Calculated properties

At the MACE-MPA-0 (machine-learned potential) level, monoclinic Sr2Pb3O8 (space group C2/m, monoclinic) shows a lowest optical phonon at the zone centre (negative if imaginary) of 67.90 cm⁻¹.
According to r²SCAN, monoclinic BaSr3Pt4Te4 (space group C2/m, monoclinic) (+0.5% [010] uniaxial strain) has a longest distance from Ba to its first shell of neighbours of 3.528 Å and a mean transverse strain of -0.187 %.
At the PBEsol level, SnCd2STe2 (space group P-3m1) shows a density of states within about 0.2 eV of the Fermi level of 0.168 states/eV per atom.
According to r²SCAN, monoclinic MgAg2GeTe4 (space group C2, monoclinic) has a volume of 31.9 Å³ per atom.
According to HSE06, hexagonal TaSn2 (space group P6_222, hexagonal) has a volume of 20.4 Å³ per atom. In experiments on TaSn2 (Fddd), the volume is 22.04 Å³/atom (diffraction).
At the MS-B86bl level, cubic Ti3Sn (space group Pm-3m, cubic) ((110)-plane biaxial strain: -1.2%) (remark: doubtful) shows a mean Fermi velocity of 1.875 10⁵ m/s.
According to PBEsol, Cr3Ni (space group Pm-3n) has a formation energy of 0.05 eV per atom.
At the HSE06+D3 level, monoclinic In2GaTeSe2 (space group Cm, monoclinic) (-3% [100] uniaxial strain) shows a longest distance from Te to its first shell of neighbours of 2.793 Å.
According to r²SCAN, orthorhombic Cu2Au3Sn (space group Cmmm, orthorhombic) has a bulk modulus of 128 GPa.
At the LDA level, trigonal FePb2C6N6 (space group P-3, trigonal) shows a calculated band gap of 3.27 eV.
At the r²SCAN level, orthorhombic Cu2ZnSiS4 (uniaxial ε_[010] = +4.5%, ε⊥ = 0) shows a mean electron effective mass of 0.23 electron masses.
According to PBEsol, tetragonal Ti2AuAl (space group I4/mmm, tetragonal) has a formation energy of -0.48 eV per atom.
According to PBEsol, orthorhombic KUCuTe3 (space group Cmcm, orthorhombic) (remark: without LO-TO splitting) has a highest zone-center phonon frequency of 172 cm⁻¹.
According to OFR2, tetragonal Ir2GaB2 (space group I4/mmm, tetragonal) has a volume of 11.4 Å³ per atom.
According to PBEsol, MnGe (space group P213) (-3% uniaxial strain along [001]) has a net magnetic moment of 0.89 μB per atom. In experiments on unstrained MnGe (B20, P213), the saturation moment per atom is 0.95 μB (in a saturating field, 5 K, approximate; field-induced technical saturation above about 13 T, helimagnet, magnetization curves).
At the MACE-MPA-0 (machine-learned potential) level, Y3AlTe6 (space group R-3) shows a volume of 33.3 Å³ per atom.
At the r²SCAN level, orthorhombic MnCoNi14 (space group Amm2, orthorhombic) shows a longest distance from Co to its first shell of neighbours of 2.492 Å.
At the r²SCAN level, monoclinic Ag4SiGeSe2Te4 (space group Cm, monoclinic) shows a lattice constant a of 7.509 Å, a lattice constant b of 13.19 Å, a lattice constant c of 6.995 Å, a density of 5.756 g/cm³, a mean distance to the nearest neighbour of 2.532 Å and a β of the conventional cell of 90.80 °.
At the GLLB-SC level, tetragonal Zn2HgS2Te (space group I-4m2, tetragonal) shows a hole mass (harmonic mean over directions) of 0.210 m_e.
At the optB88-vdW level, In3Se2S (space group P3m1) shows a hole mass (harmonic mean over directions) of 0.215 m_e.
At the HSE06 level, monoclinic Li3CrH6 (space group C2/m, monoclinic) shows a formation energy of -0.30 eV per atom.
At the evGW@r2SCAN level, rhombohedral Na4CdAs2 (space group R-3m, rhombohedral) shows a calculated smallest direct gap of 1.873 eV.
At the MACE-MPA-0 (machine-learned potential) level, hexagonal LaFe2Pb (space group P6_3/mmc, hexagonal) shows a bulk modulus of 55 GPa.
According to WC, tetragonal Pt7Co (space group I4/mmm, tetragonal) (remark: not the ground state) has a net magnetic moment of 0.00 μB per atom.